First-principles data

At the evGW0 level, Ag₂WO₄ (space group Pnn2, no. 34) (r2SCAN-optimized structure) shows a calculated bandgap of 3.52 eV. Experiment gives it an optical gap of 3.22 eV (at an unstated temperature, on a commercial sample). According to HSE06 hybrid DFT, Mn(CO₃)(O₂) (space group P1, no. 1) has a calculated bandgap of 2.15 eV. According to G0W0 from PBE, KCu4AsS4 (space group P21) (on the r2SCAN structure) has a calculated bandgap of 2.21 eV. According to G0W0 from r2SCAN, La₃CuO₂S₃ (space group Pnma, no. 62) (r2SCAN-optimized structure) has a calculated bandgap of 2.06 eV. According to HSE06 hybrid DFT, AgMo(SO4)2 (space group C2/m) has a calculated bandgap of 3.91 eV. At the HSE06 hybrid DFT level, CoF3 (space group P3121) shows a calculated bandgap of 4.28 eV. According to GW (G0W0 from r2SCAN), AgHg₂AlS₄ (space group I4̄2m, no. 121) has a calculated bandgap of 1.78 eV. According to G0W0 from r2SCAN, Ti₃O₅(OH)₂ (space group C2/m, no. 12) (based on the r²SCAN-rVV10 crystal structure) has a calculated bandgap of 5.03 eV. In the lab, Ti3O5(OH)2 (layered trititanate, C2/m) shows a band gap of 3.65 eV (nanostructure, UV-vis diffuse reflectance).